Simulation summary

Calculations on chalcopyrite CuGaS2 (space group I-42d) with revPBE+D3 (remark: the highest of several in any direction) yield a LO phonon at Γ of 396 cm⁻¹.
Calculations on samarium orthochromite (space group #62) with SCAN yield a longitudinal speed of sound of 6.82 km/s, a transverse speed of sound of 3.73 km/s and a Debye temperature of 551 K.
Calculations on CuAu-I-type platinum manganese with HSEsol yield a volume of 14.6 Å³/atom. In experiments on it, the volume is 14.66 Å³/atom (diffraction).
With OFR2, we obtain for skutterudite CoAs3 (space group Im-3) a lattice constant a of 8.165 Å. Experimentally, CoAs3 (Im-3) has a = 8.208 Å (skutterudite, 298 K).
Calculations on EuGa2Se4 (space group Fddd) with PBE yield a net moment of 0.00 μB/atom.
Calculations on trimagnesium diantimonide (space group #164) with vdW-DF3-opt2 yield a lattice constant a of 4.563 Å and a lattice constant c of 7.243 Å. When it is measured, a = 4.58, c = 7.24 Å (La2O3 type).
Calculations on rock-salt CaTe (space group Fm-3m) with SCAN yield an isotropic shear modulus of 26.4 GPa, an isotropic Young's modulus of 65.0 GPa, an isotropic Poisson's ratio of 0.229, an elastic constant C11 of 90.2 GPa, an elastic constant C12 of 14.9 GPa and an elastic constant C13 of 14.9 GPa.
With HSE06, we obtain for monazite-type strontium selenate a theoretical least direct gap of 6.02 eV.
With r²SCAN0, we obtain for α-lithium iron(II) phosphate a volume of 10.2 Å³/atom. When it is measured, the volume is 10.39 Å³/atom (293 K, diffraction).
With revTPSS, we obtain for PrFe4P12 (space group Im-3) (remark: 4f moments left out) a spin moment of Fe of 0.00 μB.
Calculations on LaCuOS (space group P4/nmm) with r²SCAN0 yield a theoretical least direct gap of 3.92 eV. In experiments on it, the band gap is 3.1 eV (ZrCuSiAs type).
Calculations on X2-yttrium oxyorthosilicate (space group #15) with revPBE+D3 yield a volume of 13.4 Å³/atom. As measured, Y2SiO5 (C2/c) has a volume of 13.32 Å³/atom (diffraction).